DFT results

QSGW with the vertex run on orthorhombic indium monosulfide (space group Pnnm) finished: vertex-corrected QSGW band gap = 2.02 eV, lowest direct QP bandgap (QSGW incl. vertex correction) = 2.61 eV [experiment: band gap = 1.9 eV (single crystal, 300 K, optical measurements), smallest direct gap = 2.58 eV (orthorhombic, single crystal, 10 K, optical absorption)]
QSGW with the vertex run on tetragonal Be4HfN4 (space group I4/m) finished: vertex-corrected QSGW band gap = 1.58 eV, lowest direct QP bandgap (QSGW incl. vertex correction) = 2.10 eV